DFT results

1. W4SiTe8 in F-43m: r²SCAN+rVV10 formation energy -0.01 eV per atom
2. Li3UF6 in P4/nmm: r²SCAN+U formation energy -3.44 eV per atom
3. potassium hexafluoronickelate(IV) in P-3m1: r2SCAN formation energy -2.50 eV per atom; vs experiment: K2NiF6 (Fm-3m): formation enthalpy = -1963 kJ/mol (at 298 K, by solution calorimetry)
4. intermetallic Fe4CoRh in P3m1: r2SCAN calculated band gap 0.00 eV